{"compound": "NaCrTe₂", "space_group": "R3̄m", "method": "LDA", "max. atomic spin moment ms [Bohr magnetons]": 2.947}
{"compound": "MgMn₉Zn₂O₁₆", "space_group": "C2", "method": "r2SCAN", "max. atomic spin moment ms [Bohr magnetons]": 4.420}
{"compound": "ScWMn₁₁", "space_group": "Cm", "method": "PBE", "max. atomic spin moment ms [Bohr magnetons]": 1.690}
{"compound": "Mn₂HfSnO₆", "space_group": "R3", "method": "PBE", "max. atomic spin moment ms [Bohr magnetons]": 4.393}
{"compound": "manganese(II) metavanadate", "space_group": "C2/m", "system": "at 4 GPa", "method": "PBE", "max. atomic spin moment ms [Bohr magnetons]": 4.173}
{"compound": "stannite-type copper iron tin selenide", "method": "r2SCAN+rVV10", "max. atomic spin moment ms [Bohr magnetons]": 3.278}
{"compound": "CdNiO₂", "space_group": "R3̄m", "system": "+2.4% biaxial strain in the (0001) plane", "method": "LDA (VWN)+U", "max. atomic spin moment ms [Bohr magnetons]": 1.759}
{"compound": "FeLa₂BiO₆", "space_group": "R3̄", "system": "-1.6% uniaxial strain along [1-100]", "method": "PBEsol", "max. atomic spin moment ms [Bohr magnetons]": 3.734, "E_strain [meV per atom]": 1.656, "uniaxial stress (tension positive) [GPa]": -2.244}
{"compound": "NiRhF₅", "space_group": "Cmcm", "method": "PBE+U", "max. atomic spin moment ms [Bohr magnetons]": 1.850}
{"compound": "double perovskite La₂IrFeO₆", "method": "r2SCAN", "max. atomic spin moment ms [Bohr magnetons]": 4.000}
{"compound": "nickel thiophosphate", "space_group": "C2/m", "method": "rev-vdW-DF2", "max. atomic spin moment ms [Bohr magnetons]": 1.037, "experiment": "ordered moment 1.05 μB (monoclinic layered honeycomb, for Ni, quoted from earlier experiment)"}
{"compound": "MgNiO₂", "space_group": "R3̄m", "method": "LDA", "max. atomic spin moment ms [Bohr magnetons]": 1.514}